DFT results

When WO2Cl2 [Pmc2_1] is calculated with r2SCAN+D4, the exfoliation energy (E_exf) is 9.4 meV/Å², the ionisation energy of a free-standing layer is 8.397 eV, the net sheet magnetisation of a free-standing layer is 0 μB per nm², the calculated smallest direct bandgap minus fundamental bandgap of an isolated layer is 0.07 eV and the calculated band gap increase from bulk to freestanding monolayer is 0.05 eV.
When NaAu4Cd2 [I4/mmm] is calculated with DFT-r2SCAN, the crystallographic density D_x is 12.31 g/cm^3, the ΔE vs. competing phases is 12 meV atom⁻¹, the atomization energy per atom is 2.69 eV/atom and the density of states at the Fermi energy is 0.20 per eV per atom.
When MgB2C2 [Cmce] is calculated with DFT-HSE06, the calculated smallest direct gap is 2.00 eV.
When CuGe64 [R-3m] is calculated with DFT-r2SCAN, the crystallographic density D_x is 5.29 g/cm^3, the ΔE vs. competing phases is 32 meV atom⁻¹, the atomization energy per atom is 3.85 eV/atom and the density of states at the Fermi energy is 0.10 per eV per atom.
When LiMgPt2Al2 [P-3m1] is calculated with DFT-r2SCAN, the average volume per atom is 14.5 A^3/atom.
When HgP [R-3m] is calculated with rev-vdW-DF2, the enthalpy of formation is 0.01 eV/atom.
When Sr5Mn5O13 [P4/m] is calculated with DFT-r2SCAN, the net magnetic moment μ is 0.00 μB per atom.
When silver at an interstitial site in orthorhombic CaZrO3 is calculated with r2SCAN, against HSE06's band edges, the E_C − E_D is 0.99 eV, the acceptor level above the VBM is 4.65 eV and the distance of the deepest charge transition level from the closer band edge is 1.58 eV.
When Y5HfN6 [C2/m] is calculated with DFT-r2SCAN, the average volume per atom is 14.0 A^3/atom.
When Si2BP [I-42d] is calculated with DFT-HSE06, the calculated energy band gap is 0.94 eV.
We ran DD-RSH-CAM on ErSF [P4/nmm] (remark: 4f levels left out) and found that its calculated energy band gap is 2.66 eV.
We ran DFT-r2SCAN on MoZn3 [Pm-3m] and found that its crystallographic density D_x is 8.66 g/cm^3, its atomization energy per atom is 2.59 eV/atom and its density of states at the Fermi energy is 0.213 per eV per atom.
We ran r2SCAN+rVV10, against HSE06's band edges on gallium at an interstitial site in Mg2CdSe3 [Cc] and found that its distance of the deepest charge transition level from the closer band edge is 0.97 eV.
When Ba5Au2O8 [I4/mmm] (no spin) is calculated with DFT-r2SCAN, the enthalpy of formation is -2.12 eV/atom.
We ran r2SCAN+rVV10 on ThGeS [I4/mmm] and found that its bulk modulus K is 109 GPa.
When La3Lu2Ga3O12 [Ia-3d] is calculated with DFT-r2SCAN, the elastic shear modulus is 68 GPa and the modulus of elasticity is 177 GPa.
When a (210)-oriented surface of Hf2Co2Zn [P4/mbm] is calculated with DFT-r2SCAN, the surface energy σ is 1.97 J m⁻².
We ran DFT-r2SCAN on NaHf3N4 [Cmmm] and found that its calculated energy band gap is 0.00 eV.
When the (001) surface of LaCo8Si5 [I4/mcm] is calculated with DFT-r2SCAN, the DFT-r2SCAN adsorption energy of atomic fluorine is -0.872 eV.
We ran DFT-r2SCAN on Pr2Pd2O7 [Fd-3m] (remark: 4f moments left out) and found that its net magnetic moment μ is 0.00 μB per atom.
We ran DFT-HSE06 on Mg2VO3 [Immm] and found that its largest atomic magnetic moment is 2.18 μB, its magnetic polarization J is 0.00 T and its energy advantage of parallel spin alignment over the best alternative arrangement is -180 meV per magnetic atom.
When a (11-22)-oriented surface of YTiSbO6 [P312] is calculated with r2SCAN+rVV10, the surface energy σ is 1.34 J m⁻².
We ran r2SCAN+rVV10 on Tl2CdCl8 [C2/m] (orbitals: Cd Cl Tl) and found that its calculated smallest direct bandgap minus fundamental bandgap of an isolated layer is 0.00 eV, its ionisation energy of a free-standing layer is 8.34 eV, its vacuum potential step across an isolated monolayer is 0.00 eV, its calculated band gap increase from bulk to freestanding monolayer is 0.53 eV and its net sheet magnetisation of a free-standing layer is 0 μB per nm².
When Ti3CrCo2 [Cmmm] is calculated with DFT-r2SCAN, the bulk modulus K is 133 GPa.
We ran the study of a defect (r2SCAN, against HSE06's band edges) on copper replacing gallium in wurtzite GaN and found that its ΔH_f of the defect at E_F = E_VBM + E_g/2 in its most favorable growth limit is 3.97 eV.
We ran r2SCAN+rVV10 on a (112)-oriented surface of ordered HgI1.5Br0.5 [Cm] and found that its surface energy σ is 0.16 J m⁻².
We ran HSEsol on Mg4Cd11SnTe16 [I-42m] and found that its calculated band gap in the presence of spin-orbit coupling is 1.18 eV, its crystallographic density D_x is 5.28 g/cm^3 and its ΔE vs. competing phases is 34 meV atom⁻¹.
When a (0001)-oriented surface of hexagonal perovskite Ba5Nb4O15 (atoms: as cut) is calculated with r2SCAN+rVV10, the semilocal ionisation potential IP = E_vac − E_V is 4.16 eV and the electron affinity E_ea calculated with a semilocal XC functional is 0.97 eV.
We ran DFT-r2SCAN on alpha-MoB2 and found that its average volume per atom is 8.7 A^3/atom. In the lab, MoB2 (P6/mmm) shows a volume of 8.36 Å³/atom (diffraction).
When the (001) surface of Zr4N5 [C2/m] is calculated with RPA, on RPBE's structures, the RPA adsorption energy of CO is -0.49 eV.
We ran r2SCAN+rVV10 on stannite Cu2CdGeTe4 and found that its specific surface energy of the easiest face in its most favourable termination is 0.36 J m⁻².
When Er3GeN2 [P6_3/mmc] is calculated with DFT-r2SCAN, the average volume per atom is 16.8 A^3/atom.